| formula | symmetry | case | lab value | theory | remark | result |
|---|---|---|---|---|---|---|
| ordered In0.5Ga0.5As0.75P0.25 | C2, monoclinic | - | - | WC | doubtful: it includes the strain energy of another functional's geometry | ΔH_mix relative to InGaP2 (I-42d) and InGaAs2 (I-42d) 3.101 meV atom⁻¹ |
| ordered Mg0.25Zn0.75O | P-43m, cubic | uniaxial strain ∥ [001]: -4.5% | - | rigid-ion Morse (force field) | - | volume 12 Å3/atom |
| Sn3Si2C3 | Fmm2, orthorhombic | - | - | DFT-PBEsol | without LO-TO splitting | highest optical phonon frequency at Γ 861 cm-1 |
| Mg2Nb2S7 | C2/m, monoclinic | - | - | hybrid DFT (HSE06) | - | E_form -1.0 eV/atom |
| ordered W0.25Mo0.75C | Pmm2, orthorhombic | - | - | DFT-PBEsol | - | θD from elastic constants 765.7 K |
| ordered Cs0.5Rb0.5GaS2 | C2, monoclinic | - | - | DFT (r2SCAN) | - | calculated bandgap 3.6 eV |
| AuCu3Li4 | P4/mmm, tetragonal | - | - | WC | doubtful: it includes the strain energy of another functional's geometry | E_form -0.1 eV/atom |
| Rb2WOCl5 | I4mm | - | - | DFT (r2SCAN) | - | E_form -1.8 eV/atom |
| Cd3ZnTe4 | Pmm2 | - | - | DFT-PBEsol | - | E_form -0.4 eV/atom |
| AlVO4 | Cmcm | - | - | DFT (LDA) | without LO-TO splitting | highest optical phonon frequency at Γ 995 cm-1 |
| HgO | P3221 | - | HgO (Imm2): volume = 16.13 Å³/atom (diffraction) | SevenNet-0+D3(BJ) (machine-learned potential) | - | volume 17 Å3/atom |
| LiVF6 | C2/m | +2.4% uniaxial strain along [001], other dimensions held | - | hybrid DFT (HSE06) | - | calculated bandgap 5.0 eV |
| MoGeSi | Cmmm | - | - | DFT-PBEsol | - | E_form -0.4 eV/atom |
| Cs5F4I | C2/m, monoclinic | - | - | hybrid DFT (HSE06) | - | calculated bandgap 4.3 eV |
| MgGeN2 | R3m, rhombohedral | biaxially strained by +3% in the (10-10) plane | - | PET-OMat-S (machine-learned potential) | - | strain energy 16.96 meV atom⁻¹; mean biaxial stress (tension positive) 6.994 GPa |
| LiAgAl2 | P4/mmm, tetragonal | in the PdAgAl2 lattice | - | DFT-PBEsol | - | product of resistivity and electron mean free path in the ab plane 11.53 10⁻¹⁶ Ω m²; ρ0λ along c 9.014 10⁻¹⁶ Ω m² |
| ordered Ge0.625Si0.375 | R3m, rhombohedral | - | - | hybrid DFT (HSE06) | - | volume 22 Å3/atom |
| Mg2HgP2 | P3m1 | - | - | DFT (r2SCAN) | - | hole conductivity effective mass (directional harmonic mean) 0.501 m_e |
| Co4Rh | I4/m, tetragonal | ε_biax = +2% in the (001) plane, all other strains zero | - | SevenNet-l3i5 (machine-learned potential) | without LO-TO splitting | highest optical phonon frequency at Γ 237 cm-1 |
| BaPt3Ag2 | P6/mmm, hexagonal | - | - | DFT (r2SCAN) | without LO-TO splitting | highest optical phonon frequency at Γ 205 cm-1 |
| ordered InSn0.5Ge0.5Te3 | P31m, trigonal | - | - | HSE06+D3(BJ) | - | bulk modulus B 34 GPa |
| NbPS | Immm, orthorhombic | - | - | DFT-PBEsol | - | E_form -1.0 eV/atom |
| Ca2MoO5 | C2, monoclinic | - | - | HSEsol | - | calculated direct band gap 4.633 eV; shear modulus (VRH average) 32.64 GPa; E_Hill 86.67 GPa; Poisson's ratio (Voigt–Reuss–Hill average) 0.328; polycrystalline longitudinal sound velocity 5.921 km/s; polycrystalline shear wave velocity 2.998 km/s |
| ordered YTe0.5S0.5 | P6_3/mmc, hexagonal | - | - | PET-MAD-S 1.6 (machine-learned potential) | - | E_form -2.0 eV/atom |
| ordered KGa0.5In0.5O2 | P2/m, monoclinic | - | - | DFT-PBEsol | - | bulk modulus B 106 GPa |
| MgHfO3 | C2/m | - | - | DFT (r2SCAN) | - | CBM effective mass 0.43 m_e |
| ordered ZnS0.5Se0.25Te0.25 | Pm, monoclinic | uniaxial strain ∥ [100]: -0.8% | - | DFT (LDA) | - | strain energy 0.502 meV atom⁻¹; σ_uniaxial (tensile > 0) -0.957 GPa |
| W2CoCu | Pmm2, orthorhombic | - | - | PET-OMat-S (machine-learned potential) | - | frequency of the lowest Γ-point optical mode (negative values denote imaginary frequencies) 54.64 cm-1 |
| VPt2Ag | P4/mmm, tetragonal | - | - | HISS | without LO-TO splitting | highest optical phonon frequency at Γ 301 cm-1 |
| NaAlNH | P6_3mc, hexagonal | - | - | DFT-PBEsol | - | static relative permittivity 8 |
| MgInGaHfO6 | R3, rhombohedral | - | - | MACE-MPA-0 (machine-learned potential) | - | shear modulus (VRH average) 70.15 GPa; E_Hill 183.5 GPa; elastic stiffness constant C11 265.4 GPa; elastic stiffness constant C12 126.6 GPa; elastic stiffness constant C13 99.16 GPa; elastic stiffness constant C33 257.6 GPa |
| Ca2MgS3 | P-3m1 | - | - | DFT (r2SCAN) | without LO-TO splitting | highest optical phonon frequency at Γ 348 cm-1 |